DFT results

compound; symmetry; case; experiment; method; remark; energy of formation [eV/atom]
TiSO; Cmmm; -; -; PBEsol; -; -2.1
gallium aluminum nitride (GaAlN2); P3m1; -; -; PBE; doubtful: it includes the strain energy of another functional's geometry; -0.8
lead tin selenide (Pb4SnSe5); R-3m; -; -; SevenNet-l3i5 (machine-learned potential); -; -0.5
CdHgPCl; R3m; sheet, 1 layer; -; r2SCAN+D3(BJ); doubtful: it includes the strain energy of another functional's geometry; -0.3
Zr3SeS5; -; freestanding sheet; -; PBEsol; -; -1.5
rubidium sodium beryllium fluoride (RbNaBeF4); P63; -; -; MS2; -; -3.0
magnesium hafnium oxide (MgHf2O5); Cmcm; -; -; r2SCAN; -; -3.7
zirconium titanium bromide (ZrTiBr2); P3m1; -; -; PBE+D3(BJ); -; -1.0
gallium niobium nitride (Ga3Nb3N8); Pm; -; -; LDA; doubtful: it includes the strain energy of another functional's geometry; -0.8
intermetallic TiNbRu4Al2; R-3m; -; -; PBE; doubtful: it includes the strain energy of another functional's geometry; -0.7
intermetallic Nb3Cr3Ga2; R32; -; -; RPBE; doubtful: it includes the strain energy of another functional's geometry; 0.0
In2SiGeO7; Cm; -; -; PBEsol; -; -2.0
Mg7CdS4Te2Se2; Pm; -; -; PET-MAD-S 1.6+D3(BJ) (machine-learned potential); -; -1.4
zinc-blende tantalum carbide; -; -; TaC (cubic face-centered, Fm-3m): formation enthalpy = -34 kcal/mol; PBEsol; -; 0.0
TlAlPAs; Pm; -; -; LDA; doubtful: it includes the strain energy of another functional's geometry; -0.1
Rh2Co2NiPtAl6; Imm2; -; -; r2SCAN; doubtful: it includes the strain energy of another functional's geometry; -0.9
CdI2-type magnesium bromide; -; freestanding sheet, thickness 1 layer; -; PBE+D3(BJ); -; -1.7
HfSSe; P3m1; -; -; r2SCAN; doubtful: it includes the strain energy of another functional's geometry; -1.7
SbTaSe4; Cm; -; -; PBE+D3(BJ); -; -0.4
Hg4TiGeSe8; C2; -; -; SevenNet-0 (machine-learned potential); -; -0.4
KCuBi2O6; R32; -; -; SevenNet-l3i5 (machine-learned potential); -; -0.8
Ga2Al2Sb3P; P3m1; -; -; LDA; doubtful: it includes the strain energy of another functional's geometry; -0.2
SnSi4C5; R3m; -; -; PET-OMat-S (machine-learned potential); -; 0.1
wurtzite magnesium oxide; -; -; MgO (Fm-3m): formation enthalpy = -3.11 eV/atom (powder, tabulated experimental enthalpy); MS2; doubtful: it includes the strain energy of another functional's geometry; -2.8